DFT results

We ran r²SCAN on CuMg2AlSe4 (I-4) and found that its formation energy is -1.10 eV/atom.
We ran r²SCAN on MgGe(BO3)2 (R-3) and found that its volume is 8.7 Å³/atom.
We ran HSE on NaCl-type BaPo and found that its volume is 46.4 Å³/atom.
We ran r2SCAN+rVV10 on Ca3Bi2 (P-3m1) and found that its calculated least direct gap is 1.09 eV.
When NiGe(BO3)2 (R-3) is calculated with r2SCAN+U, the shear modulus is 111 GPa and the Young's modulus is 281 GPa.
When the (010) surface plane of AgPbI3 (Cmc2_1) is calculated with r2SCAN+rVV10, the ionization energy is 6.44 eV.
When YSc2N3 (P-3m1) is calculated with r²SCAN, the density is 4.91 g/cm³, the energy above competing phases is 55 meV/atom and the cohesive energy is 6.47 eV/atom.
When α-MnMoO4-type CrVO4 is calculated with Meep, on r2SCAN with the gap of HSE06, the wire grid's extinction ratio at 365 nm is 0.5 dB and the wire grid's transmittance at 365 nm is 96 %.
We ran r²SCAN on AgIn3Sb2Te2 (P-4m2) and found that its formation energy is -0.30 eV/atom.
We ran DD-RSH-CAM with spin-orbit coupling on scheelite-type CaMoO4 and found that its calculated excess of the least direct gap over the band gap by DD-RSH-CAM is 0.00 eV.
We ran r²SCAN on Ni2GeO4 (Fd-3m) and found that its density is 6.07 g/cm³, its energy above competing phases is -47 meV/atom and its cohesive energy is 5.01 eV/atom.
When In2AlAs3 (I-4m2) is calculated with r2SCAN+rVV10 with independent particles and HSE06's gap, where absorption reaches 1 per μm, the photon energy at which absorption reaches 1 per μm is 1.22 eV.
We ran r²SCAN on Zr3WN6 (Cmc2_1) and found that its volume is 12.5 Å³/atom.
We ran r²SCAN on GaNb3O9 (Pmc21) and found that its volume is 12.1 Å³/atom.
When Hf2ZrN4 (Cmcm) (temperature: 300) is calculated with HSE, the lattice thermal conductivity in its best direction at 300 K by the Boltzmann equation in HSE06 is 19.06 W/(m K), the mean lattice thermal conductivity with one isotope of each element at 300 K by the Boltzmann equation in HSE06 is 12.38 W/(m K), the share of the heat-carrying phonons' scattering that is by four-phonon collisions at 300 K by the Boltzmann equation in HSE06 is 11.8 %, the free path beyond which half of the heat is carried at 300 K by the Boltzmann equation in HSE06 is 17.2 nm, the lattice thermal conductivity along a at 300 K by the Boltzmann equation in HSE06 is 19.06 W/(m K) and the lattice thermal conductivity along b at 300 K by the Boltzmann equation in HSE06 is 9.61 W/(m K).
When LiBaBO3 (P2_1/c) is calculated with r²SCAN, the calculated band gap is 5.05 eV.
We ran r²SCAN on ZnGeAsP (Cc) (temperature: 300) and found that its lattice thermal conductivity in its best direction at 300 K by the Boltzmann equation in r2SCAN is 23.47 W/(m K), its mean lattice thermal conductivity with one isotope of each element at 300 K by the Boltzmann equation in r2SCAN is 22.99 W/(m K), its share of the heat-carrying phonons' scattering that is by four-phonon collisions at 300 K by the Boltzmann equation in r2SCAN is 7.1 %, its free path beyond which half of the heat is carried at 300 K by the Boltzmann equation in r2SCAN is 240.6 nm, its lattice thermal conductivity along a at 300 K by the Boltzmann equation in r2SCAN is 22.14 W/(m K) and its lattice thermal conductivity along b at 300 K by the Boltzmann equation in r2SCAN is 20.77 W/(m K).
When ScGaO3 (C2/m) (temperature: 300) is calculated with Boltzmann equation in r2SCAN, the mean lattice thermal conductivity at 300 K by the Boltzmann equation in r2SCAN is 22.43 W/(m K), the lattice thermal conductivity in r2SCAN at 300 K in the worst direction is 16.13 W/(m K), the ratio of the best direction's lattice thermal conductivity to the worst's at 300 K by the Boltzmann equation in r2SCAN is 2.03, the mean width of the phonons, as a share of their frequency, at 300 K by the Boltzmann equation in r2SCAN is 0.99 % and the share of the lattice thermal conductivity that is tunnelling between modes at 300 K by the Boltzmann equation in r2SCAN is 1.32 %.
We ran r²SCAN on ordered HgTe0.8S0.2 (R3m) and found that its density is 7.67 g/cm³, its energy above competing phases is 32 meV/atom, its cohesive energy is 1.61 eV/atom and its states at Fermi level is 0.02 per eV per atom.
We ran the Boltzmann equation for a metal (r2SCAN, scaled by Ziman's formula, with PBEsol's spin-orbit correction) on Mg7Au2In (I4/mmm) and found that its phonon-limited resistivity at 77 K by Ziman's formula in r2SCAN, with any correction for spin-orbit coupling is 1.37 μΩ cm.
When the (101) surface plane of Bi2Cu(SeO3)4 (P2_1/c) is calculated with r²SCAN, the surface energy is 0.40 J/m2.
When Sr2Mn2O5 (Pbam) is calculated with r2SCAN+U (remark: without scattering by spins), the lattice thermal conductivity along a at 300 K by the Boltzmann equation in r2SCAN+U is 4.52 W/(m K), the lattice thermal conductivity along b at 300 K by the Boltzmann equation in r2SCAN+U is 4.18 W/(m K), the lattice thermal conductivity along c at 300 K by the Boltzmann equation in r2SCAN+U is 6.35 W/(m K), the lattice thermal conductivity in its best direction at 300 K by the Boltzmann equation in r2SCAN+U is 6.35 W/(m K) and the mean lattice thermal conductivity with one isotope of each element at 300 K by the Boltzmann equation in r2SCAN+U is 5.04 W/(m K).
We ran r2SCAN with independent particles and HSE06's gap, at 589 nm on In3Al5O12 (Ia-3d) and found that its birefringence at 589 nm, if that lies below the direct gap is 0.000 and its refractive index at 589 nm, if that lies below the direct gap is 1.87.
We ran r²SCAN on Zr2Te3 (C2/m) and found that its density is 6.54 g/cm³, its energy above competing phases is 53 meV/atom, its cohesive energy is 4.66 eV/atom and its states at Fermi level is 0.55 per eV per atom.
We ran linear response in PBEsol on Y2AlS (Cmcm) and found that its electron-phonon coupling λ is 0.42.
We ran Eliashberg theory (on r2SCAN's linear response, with PBEsol's spin-orbit correction) on Sc4As3Te (Cmmm) and found that its Sommerfeld coefficient γ in r2SCAN, with any correction for spin-orbit coupling is 5.94 mJ/(mol K²), its superconducting temperature by anisotropic Eliashberg theory in r2SCAN, with any correction for spin-orbit coupling is 0.0 K, its electron-phonon coupling λ is 0.18, its superconducting temperature by isotropic Eliashberg theory is 0.0 K, its product of λ and the phonons' mean square energy in r2SCAN, with any correction for spin-orbit coupling is 103 meV² and its logarithmic mean energy of the phonons that couple in r2SCAN, with any correction for spin-orbit coupling is 21.9 meV.
We ran r2SCAN+rVV10 on SiTe2 (C2/c) and found that its volume is 32.8 Å³/atom.
When the (10-2) surface plane of CaCu4P2 (P2_1/c) is calculated with r²SCAN, the work function is 3.98 eV.
When Pr3Pt4 (R-3) is calculated with r2SCAN with the coupling to phonons, the Sommerfeld coefficient γ in r2SCAN is 10.76 mJ/(mol K²).
When cubic AlAs is calculated with HSE, the net magnetic moment is 0.00 μB/atom.
In experiments on MgWO4 (P2/c), the optical gap is 4.17 eV (at an unstated temperature, by ultraviolet–visible spectroscopy, on a sample made by solid-state reaction), the band gap is 4.06 eV (wolframite, direct, optical absorption) and the density is 6841 kg/m³. When wolframite-type MgWO4 (P2/c) is calculated with r2SCANh, the calculated least direct gap is 4.77 eV, the calculated band gap with spin-orbit coupling is 4.69 eV, the density is 6.95 g/cm³ and the energy above competing phases is -101 meV/atom.
When Rh3P2 (P-4m2) is calculated with r2SCAN+rVV10, the density is 8.94 g/cm³, the energy above competing phases is 64 meV/atom, the cohesive energy is 5.67 eV/atom and the states at Fermi level is 0.44 per eV per atom.